| compound | symmetry | system | functional | theoretical smallest direct gap [eV] | experiment |
|---|---|---|---|---|---|
| MgCdTe2 | P3m1 | - | WC | 1.270 | - |
| tetragonal SrHfO3 | I4/mcm | - | PBE | 4.130 | SrHfO3 (Pnma): band gap = 6.1 eV (film, spectroscopic ellipsometry) |
| AuGaCl4 | C2/m | - | LDA | 1.240 | - |
| Mg3SeTe2 | P3m1 | -1% biaxial strain in the (0001) plane | HSE06@PBE | 2.639 | - |
| Mg3Cd3S5Se | P3m1 | +6.75% shear strain between [1-100] and [11-20] | r²SCAN | 1.965 | - |
| Sc3Zn2InO8 | Cm | +1.5% biaxial strain in the (010) plane | PBE | 2.126 | - |
| InAlAsBi | Pmm2 | - | r2SCAN0 | 0.395 | - |
| ZnO | P63/mmc | - | GW (G₀W₀@PBE) | 1.930 | ZnO (adamantine, P63mc): band gap = 3.3 eV (300 K) |
| SnMgO2 | P4mm | at 4 GPa | HSE06 | 2.274 | - |
| ZnSnO3 | R3c | +2% biaxial strain in the (0001) plane | PBE+D3(BJ) | 0.918 | unstrained ZnSnO3 (R3c): band gap = 3.4 eV |
| Hf2Zr4Ni3Pt3Ge6 | P-4m2 | - | PBE | 0.482 | - |
| SnSSe | Cc | -1.6% uniaxial strain along [010] | PBE0 | 3.161 | - |